Calculated properties

## orthorhombic zinc silicon nitride
revPBE+D3 results
E_f: -0.83 eV/atom

## spinel zinc cobaltite
r2SCANh results
E_f: -1.57 eV/atom

## cotunnite (lead(II) chloride) (Pnma)
optB86b-vdW results
E_f: -1.37 eV/atom
lab value: formation enthalpy = -85.39 kcal/mol

## D03 triiron aluminide
HSE06 hybrid DFT results
E_f: -0.11 eV/atom
lab value: formation enthalpy = -78 kJ/mol (assessed experimental data)

## NaGe3P3 (Pmc21)
r2SCANh results
E_f: -0.22 eV/atom

## V2GeC (P63/mmc)
optB86b-vdW results
E_f: -0.55 eV/atom

## rock salt strontium oxide
r2SCAN meta-GGA results
E_f: -2.98 eV/atom
lab value: formation enthalpy = -589.1 kJ/mol (298 K)

## KIn(TeO3)2 (Pnma)
HSEsol results
E_f: -1.40 eV/atom

## CeRhIn5 (P4/mmm)
BLYP results
E_f: -0.40 eV/atom

## rutile magnesium fluoride (P42/mnm)
OFR2 results
E_f: -3.51 eV/atom
lab value: formation enthalpy = -1124.2 kJ/mol (sellaite, 298.15 K)

## Cs2Hg3S4 (Ibam)
DFT (PBEsol) results
E_f: -0.63 eV/atom

## Sr3Cu2Sc2O5S2 (I4/mmm)
rVV10 results
E_f: -2.57 eV/atom